Computed values

Calculations on the (110) face of B2 HfRh with RPBE yield a RPBE-calculated hydrogen adsorption energy ΔE_H* of -0.449 eV. Calculations on Ti3PdO [Cmcm] with DFT-r2SCAN yield a ρ_calc of 6.48 g/cc, a decomposition energy ΔEd (compound minus competing phases) of 27 meV atom⁻¹, a cohesive energy of the solid of 5.60 eV atom⁻¹ and a DOS at the Fermi level of 0.69 per eV per atom. With DFT-r2SCAN, we obtain for pyrite-type MgTe2 [Pa-3] a volume per atom of 29.6 Å³/atom. When it is measured, the volume is 28.89 Å³/atom (diffraction). Calculations on Dy2PbN [P63/mmc] with DFT-r2SCAN (remark: 4f moments left out) yield a net magnetic moment μ of 0.00 μB/atom.